Computed values

## β-NiB4O7, Ge substituting for B (site 2 of 2), 12.5% Ge-doped
PBE0-1/3 results
remark: doubtful
calculated width of the largest electronic gap close to E_F: 2.245 eV
calculated HOMO-LUMO energy gap ΔE_HL: 2.245 eV

## Zr3RuRh2 intermetallic (P4/mmm)
PBEsol results
D(E) averaged from about 0.4 eV below to about 0.4 eV above E_F: 0.791 states/eV per atom

## ordered Rb0.5Na0.5HgBr3 (11-20) (R-3), film 3.6 angstroms in thickness
vdW-DF2 results
remark: doubtful: the cells may differ in a second way, such as a distortion that only some of them made, so their differences needn't come from the stated change
calculated smallest direct gap: 2.759 eV

## AlB2-type TaB2 (P6/mmm), (11-20) surface, 9.3 Å film
BLYP results
remark: doubtful: it includes the strain energy of another functional's geometry
surface energy: 1.5 J/m^2

## Ti4Cu2Al3Pt intermetallic (Amm2)
EAM (force field) results
S-wave velocity of the polycrystalline material: 2.222 km/s
Debye temperature from elastic constants: 295.4 K

## WSiC2 (R3m)
PET-OMat-S (machine-learned potential) results
heat of formation: 0.3 eV per atom

## potassium silver gold sulfide (K2AgAuS2) (C2/m), (0 1 0) slab, film 12.6 angstroms in thickness
HSE06 results
calculated smallest direct gap: 3.018 eV

## zirconium arsenide (Zr7As4) (P-1)
HSE12s results
D(E) averaged from about 0.4 eV below to about 0.4 eV above E_F: 0.532 states/eV per atom

## vanadium palladium sulfide (VPdS2) (P-6m2), (11-20) slab, film 7.7 angstroms in thickness
r2SCAN results
D(E) averaged from about 0.2 eV below to about 0.2 eV above E_F: 0.644 states/eV per atom

## zirconium vanadium carbide (Zr3V2C5) (R-3m), neutral C vacancy defect (next to 6 V), pure-element reservoirs, 40-atom supercell
r2SCAN+SOC results
remark: doubtful: it includes the strain energy of another functional's geometry
E_f: -0.3 eV

## ordered In0.25Ga0.75N (P-4m2), neutral In vacancy defect, 32 atoms per supercell
HSE06 results
calculated width of the largest electronic gap close to E_F: 0.233 eV
calculated HOMO-LUMO energy gap ΔE_HL: 0.000 eV
net spin magnetic moment per cell: 3 μB
maximum local spin moment: 0.593 μB
experiment: In0.25Ga0.75N (alloy, wurtzite, P63mc): band gap = 2.71 eV (film, spectroscopic ellipsometry)

## Cs3RhF6 (R-3), Rb substituting for Cs (site 1 of 2), 1 in 9
PBEsol results
calculated width of the largest electronic gap close to E_F: 2.131 eV
calculated HOMO-LUMO energy gap ΔE_HL: 2.131 eV

## Y4Zn3Al intermetallic (Pmmm), Hf substituting for Y (next to 2 Al and 6 Zn), 1/16 substitution
r2SCAN results
unit-cell parameter a: 3.557 angstrom
b: 5.032 angstrom
lattice parameter c: 10.06 angstrom
⟨d⟩ from the doped site to its 8 NNs: 2.922 angstrom
relative change in mean atomic volume: -1.700 %

## BaSrZnAl (R3m), (11-20) surface, 4.5 Å film
HSE06 results
D(E) averaged from about 0.2 eV below to about 0.2 eV above E_F: 0.792 states/eV per atom

## hafnium tantalum aluminum carbide (HfTa2AlC4) (P1)
N12 results
volume: 11 Å³ per atom

## CsScMnBr6 (P312), (11-20) surface, 10.2 Å film
r2SCAN+rVV10 results
remark: doubtful: it includes the strain energy of another functional's geometry
surface energy: 0.3 J/m^2